Computed values

At the HSE level, tetragonal CuGa2AsS2 (No. 119) (under uniaxial strain of +2% in the [100] direction, other dimensions fixed) shows an average nearest-neighbour interatomic distance of 2.363 Å and a minimum first-shell coordination distance d_min of S of 2.347 Å.

At the HISS level, tetragonal VB (No. 141) shows a calculated band gap Eg of 0.00 eV. Experiment gives VB (Cmcm) a band gap of 0 eV (metallic, no gap).

According to r²SCAN, NiSi2 (Fm-3m) has a cell length a of 5.384 Å, a theoretical density of 4.888 g/cm3 and an average nearest-neighbour interatomic distance of 2.331 Å. Experiment gives it a = 5.406 Å (cubic) and a density of 4.859 g/cm³ (C1, X-ray).

At the MACE-MPA-0 (machine-learned potential) level, monoclinic ScLaO3 (No. 15) shows a ΔEf of -3.67 eV atom⁻¹.

At the DD-RSH-CAM level, trigonal Sc3InAl2N6 (No. 164) (keeping the Sc3GaAl2N6 lattice) shows a calculated band gap Eg of 2.64 eV.

According to r²SCAN+SOC, L12 Pt3In (Pm-3m) (+3.6% uniaxial strain along [001]) (remark: doubtful) has a strain energy of 9.962 meV per atom.

At the HSE level, hexagonal Ti3Ir2Si3 (No. 189) (remark: doubtful: it includes the strain energy of another functional's geometry) shows a ΔEf of -0.84 eV atom⁻¹.

According to r²SCAN+D3(BJ)+SOC, tetragonal ScZr2MgN (No. 123) has a ΔEf of -0.89 eV atom⁻¹.

According to r²SCAN+D3(BJ), monoclinic HfSeHI (No. 8) has a highest zone-center phonon frequency of the computed cell of 1094 1/cm.

At the DFT-LDA level, rhombohedral CaIn2PbCl6 (No. 146) shows an average electron effective mass of 1.30 m_0.

According to GGA-PBEsol, rhombohedral BaBi2Al2O7 (No. 155) (ε_biax = +1.5% in the (0001) plane, all other strains zero) has a strain energy of 3.713 meV per atom and an average in-plane stress (tensile positive) of 2.196 GPa.

According to r²SCAN+rVV10, monoclinic Tl4ICl3 (No. 8) has a highest zone-center phonon frequency of the computed cell of 128.8 1/cm and a ΔE_mix vs. Cmcm TlI and Cmcm TlCl of 31.91 meV per atom.

At the r²SCAN+D3(BJ)-ATM level, rhombohedral Mg3Zn4O7 (No. 160) shows an average electron effective mass of 0.29 m_0.

At the SOGGA level, trigonal Y2C (No. 164) shows an atomic volume of 22.3 Å^3/atom. Measurements on Y2C (R-3m) find a volume of 22.71 Å³/atom (diffraction).

According to GGA-PBEsol, Ga2Al2PAs3 (Amm2) has a lowest ω_opt(Γ) (< 0 if imaginary) of 61.64 1/cm, a lattice thermal conductivity at 300 K, averaged over x, y and z of 28.71 W m-1 K-1 and an orientation-averaged phonon thermal conductivity at 300 K for isotopically pure material of 29.15 W m-1 K-1.

At the rev-vdW-DF2 level, orthorhombic In4AlP5 (No. 44) (remark: doubtful: it includes the strain energy of another functional's geometry) shows a ΔEf of -0.28 eV atom⁻¹.